First-principles data

DFT (PBE) run on body-centered cubic Mo, (110)-oriented surface, t_film = 4.5 Å finished: N(E) within ~0.2 eV of E_F = 1.005 states/eV per atom
DFT (PBEsol) run on monoclinic LaYNb2O8 [C2, no. 5], Mo incorporated on the Nb sublattice (site 2 of 2), 1 out of 4 finished: cell parameter a = 7.055 Å, cell parameter along the b axis = 11.17 Å, c-axis length = 5.086 Å, average nearest-neighbor distance at the 4-coordinate dopant site = 1.876 Å, relative change in volume per atom = -0.305 %
r2SCAN meta-GGA run on hexagonal Re3N [P-6m2, no. 187], (11-20)-oriented surface, t_film = 7.0 Å finished: workfunction = 4.79 eV
r2SCAN meta-GGA run on rhombohedral Ir4Cd [R-3m, no. 166], (10-11)-oriented surface, t_film = 9.5 Å finished: average distance from each atom to its closest neighbor = 2.651 Å, slab thickness d between the centres of the outermost atoms = 8.671 Å, shortest interatomic distance d_min = 2.590 Å
DFT (PBE) run on cubic ordered Si0.625Ge0.375 [P-43m, no. 215] finished: volume per atom = 21.6 Å^3/atom
mBJ run on triclinic Sb2WO6 [P-1, no. 2], Cl incorporated on the O sublattice (site 12 of 12), 1 out of 24 (remark: doubtful) finished: total spin moment per cell = 0.111 μB, highest spin magnetic moment among all atomic sites = 0.040 μB
r2SCAN meta-GGA run on Na3As-type Rb3As [P63/mmc, no. 194], (0001)-oriented surface, t_film = 21.8 Å finished: surface formation energy = 0.20 J/m^2
DFT (PBEsol) run on Hg2Zn3S5 [Cm], P substituting for S (site 2 of 5), 1 in 15 (remark: doubtful: it relaxed to a cell whose proportions differ from the given one's by over 8%) finished: energy of substitution = 2.18 eV
r2SCAN+D3(BJ)-ATM run on cubic AuBe [P213, no. 198] finished: calculated E_g = 0.00 eV [measured: band gap = 0 eV (a metal, no gap)]
rev-vdW-DF2 run on trigonal PbBrI [P3m1, no. 156], 2D form, 3L (remark: doubtful) finished: ionization potential (IP) = 6.27 eV
r2SCAN meta-GGA run on Pt7PdGeSi7 [Pm], neutral Si vacancy (site 4 of 5), 32-atom cell finished: N(E) within ~0.4 eV of E_F = 0.224 states/eV per atom
HSE06@PBE run on orthorhombic SnSeS [Imma, no. 74], (110)-oriented surface, t_film = 8.0 Å finished: calculated E_g = 1.47 eV [measured: SnSeS (alloy, P-3m1): band gap = 1.59 eV (nanostructure, diffuse reflectance)]